Zr3Cr4Ge4 in I4/mmm, no. 139 | PBEsol | formation energy -0.42 eV/atom
Mn2CoGa in R-3m, no. 166 | r2SCAN | largest atomic moment 3.61 μB | magnetisation 0.00 T | size of the spin polarisation at Fermi level 0.0 % | lead of parallel spins over the best other order -91.3 meV per magnetic atom [expt.: Mn2CoGa (F-43m): saturation moment per atom 0.505 μB (polycrystal, SQUID magnetometry at 5 K in 5 T)]
Ra3MoO6 in C2/m, no. 12 | r2SCAN | density 8.03 g/cm³ | energy above competing phases 6 meV/atom | cohesive energy 5.37 eV/atom
Zn2Mn3O8 in R-3m, no. 166 | r2SCAN | magnetic moment 0.00 μB/atom
K2GdAlSe4 in I-42m, no. 121 | r2SCAN+rVV10 | density 4.39 g/cm³ | energy above competing phases 136 meV/atom | cohesive energy 4.13 eV/atom
LiBO2 in Pna2_1, no. 33 | r2SCAN | volume 7.2 Å³/atom [expt.: LiBO2 (P21/c): volume 9.26 Å³/atom (diffraction)]
Li2FeInO4 in I-4m2, no. 119 | PBE | magnetisation μ0M in PBE 0.00 T
CuNi(OH)2F2 in Fdd2, no. 43 | a study of an altermagnet's splitting in HSE06 (with r2SCAN's k-mesh correction) (remark: from a coarse k-mesh) | mean altermagnetic splitting in HSE06 0.060 eV
MnCo3 in R-3m | r2SCAN | formation energy -0.07 eV/atom
3R-Ta2CS2 in R-3m | r2SCAN+rVV10 | density 9.12 g/cm³ | cohesive energy 7.19 eV/atom | states at Fermi level 0.27 per eV per atom
Li2CrN2 in P21/c | r2SCAN | largest atomic moment 1.30 μB | magnetisation 0.00 T | lead of parallel spins over the best other order -69.1 meV per magnetic atom
Mg2Pd2Sn in P-3m1, no. 164 | r2SCAN | calculated band gap 0.00 eV
W2CoOsB2 in Pmc2_1, no. 26 | r2SCAN | bulk modulus 353 GPa
double perovskite Ba2LuTaO6, compare: mixture | PBE | volume in PBE 15.06 Å³ per atom | formation energy in PBE -3.171 eV per atom
ZrRhP in F-43m, no. 216 | r2SCAN | calculated band gap 1.61 eV
LiScTiO4 in Imma | r2SCAN | calculated least direct gap 2.98 eV
hexagonal Co2Ge in P63/mmc | r2SCAN | formation energy 0.07 eV/atom
La2PtO2 in P-3m1, no. 164 | HSE06 | calculated band gap 1.98 eV
Ta3B8 in P6/mmm, no. 191 | PBE | formation energy -0.55 eV/atom
NaLuP2S6 in P-1, no. 2 | r2SCAN | density 3.37 g/cm³ | energy above competing phases -26 meV/atom | cohesive energy 4.04 eV/atom
LiHg2TiF6 in P-1, no. 2 | r2SCAN+U | calculated band gap 1.90 eV
Cr3Si-type Nb3Pt | r2SCAN | bulk modulus 216 GPa
P2Se3 in I2_13, no. 199 | HSE06 | calculated least direct gap 2.82 eV
L10 PdHg | r2SCAN | shear modulus 37 GPa | Young's modulus 100 GPa